Simulation summary

When LaNiSnH2 in P63/mmc is calculated with MACE-MPA-0 (machine-learned potential), the E<sub>f</sub> is -0.6 eV/atom.

Measurements on Ba2ZnN2 (I4/mmm) find a = 4.152, c = 13.055 Å (diffraction). We ran PBE on Ba<sub>2</sub>ZnN<sub>2</sub> in I4/mmm, tetragonal and found that its a is 4.200 Å, its c is 12.96 Å, its ρ is 5.349 g cm⁻³, its mean nearest-neighbour (NN) spacing is 2.150 Å and its mean interatomic distance between barium and its 5 nearest neighbouring atoms is 2.904 Å.

We ran PBEsol on a neutral H<sub>i</sub> center in ordered Sn<sub>0.5</sub>Si<sub>4.5</sub>C in Cm, monoclinic (36 atoms per supercell) and found that its largest displacement magnitude among host-lattice atoms is 0.909 Å.

When a neutral Co<sub>Ir</sub> center in IrCo<sub>2</sub> in P-3m1, trigonal (27 atoms per supercell) is calculated with PBE (remark: not the ground state), the DOS within ~0.4 eV of E<sub>F</sub> is 1.304 states/eV per atom, the spin polarization near E<sub>F</sub> is -29.88 %, the total spin magnetic moment of the cell is 32.19 μB and the largest single-site spin moment (m<sub>max</sub>) is 1.701 μB.